DFT results

crystal; symmetry; system; experiment; theory; result
Tm4CrGa6Sn6; Im-3m; -; -; PBE; lattice constant a 9.047 Å
zinc-blende ZnTe; -; -; a = 6.104 Å (cubic, 300 K), density 5.51 g/cm³ (300 K); PBE; "lattice constant a 6.180 Å; density 5.429 g/cm³; mean distance to the nearest neighbour 2.676 Å; shortest distance from Zn to its first shell of neighbours 2.676 Å; longest distance from Zn to its first shell of neighbours 2.676 Å"
GeSi5C5Sn; P3m1; -1.2% biaxial strain in the (0001) plane; -; rev-vdW-DF2; "lattice constant a 3.053 Å; lattice constant c 18.89 Å; density 4.266 g/cm³; mean distance to the nearest neighbour 1.956 Å; shortest distance from Ge to its first shell of neighbours 2.505 Å; longest distance from Ge to its first shell of neighbours 2.505 Å"
ordered Sn0.5Ge0.5SSe; -; free-standing 2D crystal, uniaxial ε = +2% along the shortest lattice translation; -; r2SCAN; "lattice constant a 3.707 Å; lattice constant b 6.263 Å; mean distance to the nearest neighbour 2.522 Å; height between the outermost atoms 3.144 Å; shortest distance from Ge to its first shell of neighbours 2.506 Å; longest distance from Ge to its first shell of neighbours 2.533 Å"
Tb4MnSb2; I4/m; -; -; PBE; "lattice constant a 11.71 Å; lattice constant c 5.756 Å"
Cr2YGe; Ama2; -; -; PBE; "lattice constant a 16.86 Å; lattice constant b 9.096 Å; lattice constant c 5.256 Å"
Au4Mn4Ho3; Fmm2; -; -; PBE; "lattice constant a 10.78 Å; lattice constant b 11.14 Å; lattice constant c 7.711 Å"
Sr2MgWO6 (strontium magnesium tungstate); I4/m; (001)-plane biaxial strain: -1%; unstrained Sr2MgWO6 (tetragonal perovskite, I4/m): a = 5.588 Å (298 K); PBE; "lattice constant a 5.564 Å; lattice constant c 8.111 Å; density 6.340 g/cm³; mean distance to the nearest neighbour 2.080 Å; shortest distance from W to its first shell of neighbours 1.926 Å; longest distance from W to its first shell of neighbours 1.943 Å"
Sn2PbO3; P4/nmm; uniaxial strain ε = -1.5% along [001]; -; rev-vdW-DF2; "lattice constant a 3.905 Å; lattice constant c 14.65 Å; density 7.326 g/cm³; mean distance to the nearest neighbour 2.267 Å; shortest distance from O to its first shell of neighbours 2.257 Å; longest distance from O to its first shell of neighbours 2.314 Å"
CoVZrSi2; I-4m2; -; -; PBEsol; "lattice constant a 3.722 Å; lattice constant c 10.35 Å; density 5.957 g/cm³; mean distance to the nearest neighbour 2.441 Å"
orthorhombic silicon diselenide; -; (001)-plane biaxial strain: +1.5%; "SiSe2 (Ibam): a = 6.003 Å (quoted from Pearson's Handbook, on the paper's own axes); unstrained SiSe2 (Ibam): density 3.65 g/cm³"; r²SCAN+D3(BJ); "lattice constant a 6.033 Å; lattice constant b 9.816 Å; lattice constant c 5.836 Å; density 3.575 g/cm³; mean distance to the nearest neighbour 2.281 Å; shortest distance from Si to its first shell of neighbours 2.281 Å"
ordered ZnS0.8Te0.2; R3m; -; -; PBEsol; "lattice constant a 3.885 Å; lattice constant c 47.71 Å; density 4.655 g/cm³; mean distance to the nearest neighbour 2.341 Å"
MnTe2O6; P21/c; -; -; PBE+U; "lattice constant a 5.314 Å; lattice constant b 7.002 Å; lattice constant c 9.081 Å; β of the conventional cell 124.6 °"
SnZnCdO4; Pmma; -; -; PBEsol; "lattice constant a 6.168 Å; lattice constant b 3.268 Å; lattice constant c 8.950 Å; density 6.636 g/cm³; mean distance to the nearest neighbour 2.033 Å; shortest distance from Sn to its first shell of neighbours 1.984 Å"
rutile niobium dioxide; P42/mnm; pressure: 6 GPa; "NbO2 (rutile type, P42/mnm) at ambient pressure: density 5.9 g/cm³; NbO2 (rutile, P42/mnm) at ambient pressure: a = 4.846, c = 3.031 Å (high-temperature form)"; PBEsol; "lattice constant a 4.885 Å; lattice constant c 2.862 Å; density 6.072 g/cm³; mean distance to the nearest neighbour 1.993 Å"
Mo3HfN4; P2/m; -; -; r2SCAN; "lattice constant a 4.985 Å; lattice constant b 2.922 Å; lattice constant c 5.725 Å; density 10.40 g/cm³; mean distance to the nearest neighbour 2.191 Å; β of the conventional cell 90.30 °"